{"formula": "Nb3W5", "sg": "R32", "xc": "PBEsol", "incompressibility [GPa]": 261}
{"formula": "zinc-blende ZnS", "sg": "F-43m", "case": "-1% biaxial strain in the (001) plane", "xc": "PBEsol", "remark": "doubtful", "lattice strain Δd/d0 of the (001) planes [%]": 1.217}
{"formula": "TiWC", "sg": "I-4m2", "xc": "r2SCAN", "(ρλ)_ab [10⁻¹⁶ Ω m²]": 17.46, "ρ0 × λ (∥ c) [10⁻¹⁶ Ω m²]": 15.71, "isotropic Poisson ratio (VRH)": 0.295, "polycrystalline longitudinal sound velocity [km s⁻¹]": 5.936, "isotropic aggregate VS [km s⁻¹]": 3.198, "elastic-constant Debye temperature TD [K]": 453.8}
{"formula": "BiAgTe2", "sg": "R-3m", "xc": "PET-OMAD-S (machine-learned potential)", "formation energy per atom [eV/atom]": -0.14}
{"formula": "cubic ZnTe", "case": "under biaxial strain of +1% in the (001) plane", "xc": "LAK", "atomic volume [Å³ per atom]": 30.4, "lab value": "unstrained ZnTe (F-43m): volume 28.22 Å³/atom (diffraction)"}
{"formula": "Mo3WN4", "sg": "P-6m2", "xc": "r2SCAN", "remark": "without LO-TO splitting", "ω_max(Γ) [1/cm]": 630}
{"formula": "VNbB", "sg": "P3m1", "xc": "AM05", "remark": "doubtful: it includes the strain energy of another functional's geometry", "formation energy per atom [eV/atom]": -0.22}
{"formula": "Cd2SSe", "sg": "P-4m2", "case": "ε_biax = -2.4% in the (001) plane, all other strains zero", "xc": "PBEsol", "electron effective mass [m0]": 0.08}
{"formula": "Au4Sc", "sg": "I4/m", "xc": "LDA", "atomic volume [Å³ per atom]": 16.9}
{"formula": "B2AsSb", "sg": "R3m", "xc": "PBEsol", "directionally averaged hole effective mass (harmonic mean) [m0]": 0.222}
{"formula": "ZnGeN2", "sg": "R3m", "xc": "PBEsol", "remark": "without LO-TO splitting", "ω_max(Γ) [1/cm]": 769, "lab value": "ZnGeN2 (Pna21): highest zone-centre phonon 785.9 cm⁻¹ (single crystal, polarized micro-Raman)"}
{"formula": "Ni3SnIn2", "sg": "P-6m2", "xc": "PBEsol", "(ρλ)_ab [10⁻¹⁶ Ω m²]": 21.04, "ρ0 × λ (∥ c) [10⁻¹⁶ Ω m²]": 7.184, "isotropic Poisson ratio (VRH)": 0.296, "polycrystalline longitudinal sound velocity [km s⁻¹]": 4.841, "isotropic aggregate VS [km s⁻¹]": 2.607, "elastic-constant Debye temperature TD [K]": 338.6}